[DFT (PBE)] NaLaMn2O6 (P4/mmm), spins alternating (001) planes: largest spin moment on one atom = 2.659 μB
[DFT (PBE)] Li5PO (F-43m): electron effective mass = 0.13 m_e
[MACE-MPA-0 (machine-learned potential)] KYAg8 (C2/m), under biaxial strain of -3% in the (001) plane: volume = 23.0 Å³/atom
[SevenNet-0 (machine-learned potential)] Mg2SnSiSb4 (I-4): elastic constant C44 = 11.75 GPa
[DFT (PBE)] Mn5Ga3B (P6_3/mcm): largest spin moment on one atom = 2.540 μB
[MACE-MPA-0 (machine-learned potential)] TaNbMn2Ru4 (R-3m), under biaxial strain of -1% in the (0001) plane: energy relative to the unstrained cell = 4.152 meV/atom, mean in-plane stress, positive in tension = -4.517 GPa
[HSE06@PBE] α-quartz GeO2 (P3221): calculated smallest direct gap = 5.131 eV [expt.: band gap 6.6 eV (hexagonal, quartz type)]
[r2SCAN meta-GGA] Mg3P2 (P-3m1), under biaxial strain of -0.5% in the (0001) plane: calculated smallest direct gap = 2.510 eV [expt.: unstrained Mg3P2 (Ia-3): band gap 1.6 eV (approximate value)]
[DFT (PBEsol)] ZrO2 (Pbcn), shear strain of +2.25% between the [100] and [001] directions: mean distance to the nearest neighbour = 2.073 Å, shortest distance from Zr to its first shell of neighbours = 2.028 Å, longest distance from Zr to its first shell of neighbours = 2.183 Å
[MACE-MPA-0 (machine-learned potential)] Mg4S2SeTe (P3m1): lowest optical phonon at the zone centre (negative if imaginary) = 37.65 cm⁻¹
[PET-OMAD-S (machine-learned potential)] BaSnS3 (P6_3/mmc): elastic constant C11 = 81.19 GPa, elastic constant C12 = 26.25 GPa, elastic constant C13 = 11.48 GPa, elastic constant C33 = 100.6 GPa, elastic constant C44 = -54.60 GPa
[DFT (PBEsol)] InGa2As2Sb (Imm2): lattice constant a = 4.190 Å, lattice constant b = 12.67 Å, lattice constant c = 5.951 Å, density = 5.530 g/cm³, mean distance to the nearest neighbour = 2.518 Å
[PET-MAD-S 1.6 (machine-learned potential)] ordered In0.25Ga0.75N (P3m1) (remark: without LO-TO splitting): highest zone-center phonon = 717 cm-1
[r2SCAN meta-GGA] Ga2PCl (Pmn2_1) (remark: doubtful: it includes the strain energy of another functional's geometry): formation energy = -0.48 eV/atom
[DFT-LDA] LaPbAlZrO6 (F-43m): calculated band gap = 3.05 eV
[PET-OMat-S+D3(BJ) (machine-learned potential)] In8Te2Se3S3 (P3m1): formation energy = -0.45 eV/atom
[DFT (PBE)] Zr2CO (R-3m): volume = 12.8 Å³/atom
[RPBE] CaPd5 (P6/mmm), under biaxial strain of +1.6% in the (0001) plane: volume = 19.4 Å³/atom [expt.: unstrained CaPd5 (P6/mmm): volume 16.15 Å³/atom (diffraction)]
[SevenNet-l3i5 (machine-learned potential)] Co2Al (P-3m1): volume = 11.5 Å³/atom
[DFT-LDA] InGaAl2O6 (R3), -3.6% equibiaxial strain in (10-10), other strain components zero: electron effective mass = 0.36 m_e
[PET-OMAD-S (machine-learned potential)] GeSb2SeTe3, 2D sheet, under an in-plane biaxial strain of +4% (remark: without LO-TO splitting): highest zone-center phonon = 165 cm-1
[DFT (PBE)] In2GaAlO6 (P-6m2), under biaxial strain of -3% in the (0001) plane: energy relative to the unstrained cell = 21.98 meV/atom, mean in-plane stress, positive in tension = -10.49 GPa
[DFT (PBE)] In4Ga3AlN8 (P-4): hole mass (harmonic mean over directions) = 0.177 m_e
[DFT (PBEsol)] ordered Ni2Ge0.25Si0.75 (Imm2), P = 6 GPa: density of states within about 0.4 eV of the Fermi level = 0.493 states/eV per atom